Calculated properties

Formula & Space group & Case & Method & Remark & Result & experimental value \\
\hline
HfTaIn$_{4}$ & P4/mmm & ε$_{biax}$ = +1% in the (001) plane & r2SCAN & - & computed band gap 0.00 eV & - \\
CaZnPN & P4/nmm & - & PBEsol & - & mean atomic volume 15.4 Å³ per atom & - \\
Ti$_{3}$N & R-3c & - & SevenNet-0 (machine-learned potential) & - & mean atomic volume 13.9 Å³ per atom & - \\
TiZrIn & P63/mmc & - & r2SCAN & - & computed band gap 0.00 eV & - \\
LiAg$_{2}$Al & Fm-3m & - & r2SCAN & - & mean atomic volume 15.5 Å³ per atom & volume = 15.74 Å³/atom (diffraction) \\
Li$_{2}$CdSnTeSe$_{3}$ & Cm & - & MACE-MPA-0 (machine-learned potential) & - & mean atomic volume 28.6 Å³ per atom & - \\
MnSi2 & P4/mmm & - & LDA & - & isotropic aggregate V$_{S}$ 4.861 km s⁻¹; elastic Debye temperature θ$_{D}$ 692.4 K & - \\
LaAg$_{2}$Al$_{2}$ & I4/mmm & - & PBEsol & without LO-TO splitting & highest-frequency Γ mode without LO–TO splitting 344 cm⁻¹ & - \\
Te$_{3}$SeO$_{12}$ & P2 & - & MACE-MPA-0 (machine-learned potential) & - & formation energy from the elements -0.84 eV per atom & - \\
barium metatantalate (BaTa$_{2}$O$_{6}$) & P-31m & ε$_{biax}$ = +1.6% in the (0001) plane & r2SCAN & without LO-TO splitting & highest-frequency Γ mode without LO–TO splitting 757 cm⁻¹ & - \\
Co$_{3}$Si & P6$_{3}$/mmc & - & MS-B86bl & - & mean atomic volume 10.1 Å³ per atom & - \\
SiS & Cmc21 & - & LDA & - & softest optical mode frequency at q = 0 (negative if unstable) 73.60 cm⁻¹ & - \\
Rb$_{2}$HOCl & P2$_{1}$/m & - & SevenNet-0 (machine-learned potential) & - & elastic Debye temperature θ$_{D}$ 162.9 K & - \\
Ga$_{2}$SSe$_{2}$ & Imm2 & - & PBEsol & - & mean atomic volume 23.5 Å³ per atom & - \\
ScSb2InO6 & R3 & - & r2SCAN & doubtful & formation energy from the elements -2.06 eV per atom & - \\
Hg$_{2}$SnGeAs$_{3}$P & P1 & - & PBEsol & - & shear modulus (VRH average) 27.50 GPa; E$_{Hill}$ 71.57 GPa; max. Γ phonon freq. (computed cell) 333.0 cm⁻¹; E$_{mix}$ (ref. Hg$_{2}$SnGeP$_{4}$ and Hg$_{2}$SnGeAs$_{4}$, both I-4) 1.507 meV per atom; ν$_{VRH}$ 0.301; polycrystalline longitudinal sound velocity 3.764 km s⁻¹ & - \\
NaGeSb & P6$_{3}$mc & biaxially strained by +2% in the (0001) plane, cell otherwise fixed & vdW-DF-cx & - & total energy per atom referenced to zero strain 5.560 meV per atom; mean in-plane stress σ$_{∥}$ (positive = tensile) 1.470 GPa & - \\
RbKLi2Se2 & P4mm & +3% biaxial strain in the (110) plane & DD-RSH-CAM & - & computed band gap 4.12 eV & - \\
strontium dialuminate (SrAl$_{4}$O$_{7}$) & C2/c & +2% [010] uniaxial strain, lateral dimensions fixed & DD-r2SCANH & - & computed band gap 7.55 eV & SrAl4O7 (C2/c): optical gap = 5.11 eV (powder, doped with 15% Dy3+, combustion synthesis, UV absorption) \\
AgCuZnSiTe4 & I-4 & - & PBEsol & - & elastic Debye temperature θ$_{D}$ 212.8 K & - \\
KRbIn2As2O & Cm, No. 8 & - & PBEsol & - & computed minimum direct energy gap 0.767 eV & - \\
Ti2ZnSn & P4/mmm & - & HSE06 & - & density of states N(E) averaged over approximately E$_{F}$ ± 0.2 eV 0.466 states/eV per atom; mean carrier speed at the Fermi energy 5.449 10⁵ m/s; shear modulus (VRH average) 75.15 GPa; E$_{Hill}$ 185.8 GPa; elastic stiffness coefficient c$_{11}$ 186.6 GPa; elastic stiffness coefficient c$_{12}$ 83.02 GPa & - \\
TiSe$_{2}$I$_{2}$ & C2/m & keeping the ZrSe$_{2}$I$_{2}$ lattice & rVV10 & without LO-TO splitting & highest-frequency Γ mode without LO–TO splitting 306 cm⁻¹ & - \\
Lu3ScC2Cl4 & Pm & - & MS-PBEl & doubtful: it includes the strain energy of another functional's geometry & formation energy from the elements -1.55 eV per atom & - \\